DFT (LDA) gives neutral V_Te (site 2 of 2) in a sheet of MoTe2 (36-atom simulation cell) a D(E) averaged from about 0.4 eV below to about 0.4 eV above EF of 0.334 states/eV per atom.
revTPSS gives a (0001)-oriented surface of trigonal Te (P3_121, trigonal) (slab thickness = 6.0 Å) a theoretical direct band gap of 0.950 eV. When bulk Te (P3121) is measured, the band gap is 0.33 eV (298 K).
vdW-DF-C09 predicts that Co4Ru (C2/m, monoclinic) (remark: doubtful: it includes the strain energy of another functional's geometry) has a formation energy from the elements of 0.12 eV per atom.
MACE-MPA-0 (machine-learned potential) gives a (100)-oriented surface of rutile GeO2 (slab thickness = 13.3 Å) a surface energy per unit area of 0.90 J/m2.
DFT-PBE gives a (110)-oriented surface of CdTe (slab thickness = 18.4 Å) an ionization energy of 5.20 eV. Experiment gives the (110) surface of CdTe (F-43m) an ionisation energy of 5.8 eV ((110) face).
r2SCAN+rVV10 predicts that Heusler AlRu2Nb has a D(E) averaged from about 0.4 eV below to about 0.4 eV above EF of 0.067 states/eV per atom.
MACE-MPA-0 (machine-learned potential) predicts that a neutral O vacancy (site 2 of 6) in Zr3NbO8 (Pmm2) (24-atom cell, from the pure elements) has an energy of formation of 5.86 eV.
DFT-PBEsol gives a (100)-oriented surface of Cu2Pt (C2/m, monoclinic) (slab thickness = 11.9 Å) an electron work function of 4.93 eV.
DFT-PBEsol gives a (0001)-oriented surface of Na3As-type Na3P (slab thickness = 17.5 Å) a surface energy per unit area of 0.35 J/m2.
DFT-PBEsol predicts that a (110)-oriented slab of Ca2SrF6 (t_film ≈ 10 Å, surface ∥ parent {111}_cubic, outermost F → H) has a theoretical direct band gap of 4.504 eV.
AM05+U gives V2TaMoO8 (Cm, monoclinic) a total magnetic moment per atom of 0.42 Bohr magnetons per atom.
SevenNet-0 (machine-learned potential) predicts that neutral V_Zn (site 3 of 6) in Zn6Cd2S7Se (P3m1, trigonal) (48-atom supercell, referenced to the pure elements) has an energy of formation of 3.30 eV.
DFT-PBEsol gives N_C in Ti3C2Si (P6_3/mmc, hexagonal) (with 8.33% nitrogen) a D(E) averaged from about 0.4 eV below to about 0.4 eV above EF of 0.310 states/eV per atom.
PW91 predicts that Ti2Hf (P-6m2, hexagonal) (remark: doubtful: it includes the strain energy of another functional's geometry) has a formation energy from the elements of 0.09 eV per atom.
PET-OMAD-S (machine-learned potential) predicts that CuZn4Sr (Cmmm, orthorhombic) has a bulk elastic modulus of 68 GPa.
DFT-PBEsol gives Sc_Hf in ZrHfBa2O6 (P4/mmm, tetragonal) (sublattice concentration 1/4) a substitution energy E_sub of 2.68 eV.